Crystal & Symmetry & System & Method & Remark & Result & experiment \\
\hline
tetragonal Mn$_2$SeTe & No. 115 & - & PBEsol & not the ground state & lowest optical phonon at the zone centre (negative if imaginary) 45.30 cm⁻¹ & - \\
zinc blende tin monocarbide & - & - & PBE & - & calculated smallest direct gap 0.643 eV & - \\
monoclinic ZrGe$_2$SiTe$_8$ & No. 12 & - & SevenNet-0 (machine-learned potential) & doubtful: it relaxed to a cell whose proportions differ from the given one's by over 8% & bulk modulus 36 GPa & - \\
cubic lead(II) titanate & - & initial space group: Pm-3m & HSE06 & - & calculated smallest direct gap 2.709 eV & - \\
Fe2IrNi2 & R-3m & - & PBEsol & not the ground state & formation energy 0.05 eV/atom & - \\
rhombohedral Co$_2$Au$_3$ & No. 166 & - & PBEsol & doubtful: it includes the strain energy of another functional's geometry & formation energy 0.29 eV/atom & - \\
Cu3PO4F3 & R3 & - & MACE-MPA-0 (machine-learned potential) & - & shear modulus (Hill average) 10.00 GPa; Young's modulus (Hill average) 27.13 GPa; elastic constant C11 44.15 GPa; elastic constant C12 18.66 GPa; elastic constant C13 22.55 GPa; elastic constant C33 79.03 GPa & - \\
monoclinic Nb$_4$AsP$_3$ & No. 5 & (010) in-plane biaxial strain of +2.25%, no out-of-plane cell relaxation & PBEsol & - & calculated band gap 0.00 eV & - \\
HgZn3S4 & P3m1 & - & SevenNet-0 (machine-learned potential) & - & formation energy -0.61 eV/atom & - \\
tetragonal ThGa$_2$ & No. 141 & +0.8% biaxial strain parallel to (001) & r²SCAN & - & calculated band gap 0.00 eV & unstrained ThGa2 (Cc type, tetragonal, I41/amd): band gap 0 eV (a metal, no gap) \\
trigonal Pb$_3$Ge$_{13}$ & No. 156 & - & PBE & - & formation energy 0.16 eV/atom & - \\
cubic stannic sulfide & No. 227 & [110] axis strained by +2%, remaining dimensions unchanged & r²SCAN & - & static dielectric constant 12.8 & unstrained SnS2 (P-3m1): static permittivity 17.8 (in the basal plane) \\
NiAs-type titanium monoarsenide & - & +0.8% biaxial strain parallel to (0001) & PBE & - & volume 18.2 Å³/atom & - \\
CdZnO2 & R3m & +1% biaxial strain in the (11-20) plane & PBE & - & strain normal to the (11-20) plane -1.076 % & - \\
Al2AsSb & R3m & - & PBE & without LO-TO splitting & highest zone-center phonon frequency 347 cm-1 & - \\
cubic NiCoAl & No. 216 & - & PBEsol & - & density of states within about 0.2 eV of the Fermi level 1.572 states/eV per atom; mean Fermi velocity 1.638 10⁵ m/s; spin polarisation near the Fermi level -65.86 %; largest spin moment on one atom 0.708 μB & - \\
Mo2SSe3 & - & sheet, -0.75% biaxial strain in its plane & r²SCAN & - & mean distance to the nearest neighbour 2.463 Å; height between the outermost atoms 3.381 Å; shortest distance from Mo to its first shell of neighbours 2.399 Å; longest distance from Mo to its first shell of neighbours 2.535 Å & - \\
orthorhombic MnHg$_2$Ga$_2$ & No. 69 & - & PBEsol & not the ground state & longest distance from Hg to its first shell of neighbours 2.951 Å & - \\
AuMnS2 & R-3m & - & PET-OMat-S (machine-learned potential) & - & shear modulus (Hill average) 34.94 GPa; Young's modulus (Hill average) 92.15 GPa; elastic constant C11 107.7 GPa; elastic constant C12 33.52 GPa; elastic constant C13 81.20 GPa; elastic constant C33 286.2 GPa & - \\
monoclinic SrTiGeO$_5$ & No. 14 & +1.2% biaxial strain parallel to (001) & PBEsol & - & lattice constant a 6.871 Å; lattice constant b 9.157 Å; lattice constant c 7.213 Å; density 4.634 g/cm³; mean distance to the nearest neighbour 1.865 Å; shortest distance from Sr to its first shell of neighbours 2.458 Å & SrTiGeO5 (P21/c): a = 6.785 Å (298 K, powder X-ray diffraction, on the paper's own axes) \\
tetragonal SnSiGe$_2$ & No. 115 & uniaxially strained by -2% along [100] & PBE & without LO-TO splitting & highest zone-center phonon frequency 355 cm-1 & - \\
trigonal ScGaN$_2$ & No. 156 & - & vdW-DF2 & - & volume 14.1 Å³/atom & - \\
orthorhombic platinum monosilicide & No. 62 & at 3 GPa & WC & - & density of states within about 0.2 eV of the Fermi level 0.229 states/eV per atom & - \\
HfAsI & P3m1 & -1% biaxial strain in the (0001) plane & LDA & - & calculated band gap 1.00 eV & - \\
monoclinic BiFe$_2$SbO$_6$ & No. 8 & -1% biaxial strain parallel to (100) & SevenNet-0 (machine-learned potential) & - & energy relative to the unstrained cell 1.054 meV/atom; mean in-plane stress, positive in tension -1.214 GPa & - \\
trigonal WSiC$_2$ & No. 156 & ordered P3m1 structure with 25% unlike-atom pairs & rev-vdW-DF2 & - & density of states within about 0.4 eV of the Fermi level 0.360 states/eV per atom & - \\
costibite CoSbS & Pmn21 & at 2.5 GPa & PBEsol & - & lattice constant a 3.559 Å; lattice constant b 4.758 Å; lattice constant c 5.724 Å; density 7.288 g/cm³; mean distance to the nearest neighbour 2.302 Å; shortest distance from S to its first shell of neighbours 2.232 Å & CoSbS (Pmn21): a = 3.608, b = 4.873, c = 5.852 Å (diffraction, on the paper's own axes); CoSbS (costibite, Pmn21) at ambient pressure: density 6.89 g/cm³ (calculated from cell, X-ray) \\
tetragonal TeSe$_3$ & No. 123 & - & PBEsol & - & density of states within about 0.4 eV of the Fermi level 0.549 states/eV per atom; energy relative to the Cmmm order 44.80 meV/atom & - \\
tetragonal potassium chlorostannate & No. 128 & - & HSE06@PBE & - & calculated smallest direct gap 3.998 eV & - \\
monoclinic Ga$_2$ScBN$_4$ & No. 6 & - & vdW-DF & - & mean electron effective mass 0.29 m_e & - \\
monoclinic MgZnO$_2$ & No. 8 & at 6 GPa & PET-OMat-S (machine-learned potential) & - & volume 11.8 Å³/atom & - \\
monoclinic HfTiCl$_8$ & No. 3 & uniaxially strained by +1.5% along [001] & PBE+D3(BJ) & - & energy relative to the unstrained cell 0.218 meV/atom; uniaxial stress, positive in tension 0.175 GPa & - \\